{"compound": "Ba2Zn7Cd intermetallic", "space_group": "P-4m2", "system": "-1% uniaxial strain parallel to [110]", "method": "DFT-r2SCAN", "volume [Å³/atom]": 22.7}
{"compound": "Na4C4P3N", "space_group": "Fmm2", "system": "ordered C2 structure", "method": "DFT-r2SCAN", "calculated band gap [eV]": 2.75}
{"compound": "titanium cobalt germanide (TiCo6Ge6)", "space_group": "P6/mmm", "system": "-0.75% uniaxial strain parallel to [0001]", "method": "optB88-vdW", "density of states within about 0.4 eV of the Fermi level [states/eV per atom]": 0.747}
{"compound": "barium strontium cadmium phosphide (BaSrCdP2)", "space_group": "Cmc21", "method": "DFT-HSE06", "calculated smallest direct gap [eV]": 1.595}
{"compound": "NaSrSnNbO6", "space_group": "F-43m", "method": "DFT-HSE06", "calculated band gap [eV]": 5.12}
{"compound": "La2Pd2Au3 intermetallic", "space_group": "C2/m", "system": "under biaxial strain of -0.75% in the (010) plane", "method": "DFT-r2SCAN", "lattice constant a [Å]": 9.999, "lattice constant b [Å]": 4.443, "lattice constant c [Å]": 7.224, "density [g/cm³]": 11.89, "mean distance to the nearest neighbour [Å]": 2.857, "shortest distance from Au to its first shell of neighbours [Å]": 2.804}
{"compound": "C9H5N", "space_group": "P-1", "system": "under an applied pressure of 0.5 GPa", "method": "PET-OMat-S+D3(BJ) (machine-learned potential)", "volume [Å³/atom]": 10.8, "experimental value": "C9H5N (P-1) at ambient pressure: volume 11.57 Å³/atom (173 K, diffraction)"}
{"compound": "BeCd2SSe2", "space_group": "Imm2", "method": "DFT-PBEsol", "transverse speed of sound in a polycrystal [km/s]": 2.016, "elastic Debye temperature [K]": 237.8}
{"compound": "Ru3PtGa4 intermetallic", "space_group": "R-3m", "method": "SevenNet-l3i5 (machine-learned potential)", "bulk modulus [GPa]": 195}
{"compound": "cesium lithium zinc sulfide (CsLiZnS2)", "space_group": "I-4m2", "method": "PET-MAD-S 1.6 (machine-learned potential)", "volume [Å³/atom]": 23.2}
{"compound": "ZrPo", "space_group": "P63/mmc", "method": "DFT-r2SCAN", "bulk modulus [GPa]": 82}
{"compound": "lanthanum iron palladium germanide (La2FePdGe4)", "space_group": "Amm2", "system": "ferromagnetic", "method": "SOGGA", "calculated band gap [eV]": 0.00}
{"compound": "InGa7Te2Se6", "space_group": "P3m1", "system": "under biaxial strain of +1.6% in the (0001) plane", "method": "r2SCAN+D3(BJ)", "calculated smallest direct gap [eV]": 0.374}
{"compound": "Ta3TiC2Si2", "space_group": "P3m1", "method": "r2SCAN+SOC", "formation energy [eV/atom]": -0.67}
{"compound": "cubic perovskite TlMnCl3", "method": "DFT-r2SCAN", "net magnetic moment [μB/atom]": 0.00}
{"compound": "ZnPb3S4", "space_group": "R-3m", "method": "DFT-r2SCAN", "hole mass (harmonic mean over directions) [m_e]": 0.206}
{"compound": "HgCu5 intermetallic", "space_group": "Amm2", "method": "PET-MAD-S 1.6 (machine-learned potential)", "shear modulus (Hill average) [GPa]": 27.97, "Young's modulus (Hill average) [GPa]": 77.58, "energy relative to the P-62m structure [meV/atom]": 28.65, "Poisson's ratio (Hill average)": 0.387, "longitudinal speed of sound in a polycrystal [km/s]": 3.743, "transverse speed of sound in a polycrystal [km/s]": 1.609}
{"compound": "niobium sulfide (Nb3S2)", "space_group": "I4/mmm", "method": "DFT-r2SCAN", "remark": "doubtful: it includes the strain energy of another functional's geometry", "formation energy [eV/atom]": -0.88}
{"compound": "Na2PdNiO4", "space_group": "P2/m", "system": "spins parallel", "method": "DFT-PBEsol", "lattice constant a [Å]": 5.330, "lattice constant b [Å]": 3.057, "lattice constant c [Å]": 5.476, "density [g/cm³]": 5.417, "mean distance to the nearest neighbour [Å]": 2.115}
{"compound": "MgPb4SSe4", "space_group": "I4/m", "system": "under an applied pressure of 3 GPa", "method": "DFT-PBEsol", "volume [Å³/atom]": 25.1}
{"compound": "PtPd6Ag intermetallic", "space_group": "P4/mmm", "method": "PET-OMat-S (machine-learned potential)", "formation energy [eV/atom]": -0.02}
{"compound": "wurtzite CdO", "system": "+2% uniaxial strain parallel to [11-20]", "method": "DFT-HSE06", "calculated band gap [eV]": 1.11, "experimental value": "unstrained CdO (Fm-3m): optical gap 2.2 eV"}
{"compound": "yttrium scandium telluride (YScTe)", "space_group": "P4/nmm", "method": "DFT-PBEsol", "remark": "without LO-TO splitting", "highest zone-center phonon frequency [cm-1]": 272}
{"compound": "zinc lead phosphide (ZnPbP2)", "space_group": "Aem2", "method": "DFT-PBEsol", "formation energy [eV/atom]": 0.05}
{"compound": "C7F5N", "space_group": "Pc", "method": "rVV10", "volume [Å³/atom]": 12.6, "experimental value": "C7F5N (Cmce): volume 12.83 Å³/atom (diffraction)"}
{"compound": "MoAl5", "space_group": "R32", "method": "DFT-r2SCAN", "density of states within about 0.2 eV of the Fermi level [states/eV per atom]": 0.257}
{"compound": "manganese sulfide (MnS2)", "space_group": "P63mc", "system": "↑↑↓↓ spin order", "method": "MS-PBEl", "largest spin moment on one atom [μB]": 2.968, "energy relative to the parallel start [meV per Mn atom]": 0.020, "experimental value": "MnS2 (Pa-3): ordered moment 5 μB (for Mn, 4.2 K)"}
{"compound": "MnCN2", "space_group": "P-6m2", "method": "DFT-r2SCAN", "hole mass (harmonic mean over directions) [m_e]": 1.111, "largest spin moment on one atom [μB]": 4.422}
{"compound": "Mg3Y2Lu2Co2 intermetallic", "space_group": "C2/m", "system": "C2/m configuration, 42% heteroatomic pairs", "method": "DFT-HSE06", "remark": "doubtful: it includes the strain energy of another functional's geometry", "formation energy [eV/atom]": -0.03}
{"compound": "InGa6As6Sb", "space_group": "R3m", "method": "DFT-PBEsol", "volume [Å³/atom]": 24.3}
{"compound": "SbCl5", "space_group": "P21/c", "system": "under an applied pressure of 4 GPa", "method": "vdW-DF-cx", "hole mass (harmonic mean over directions) [m_e]": 2.080}
{"compound": "tin niobium selenide (SnNbSe4)", "space_group": "C2/m", "method": "rev-vdW-DF2", "volume [Å³/atom]": 25.3}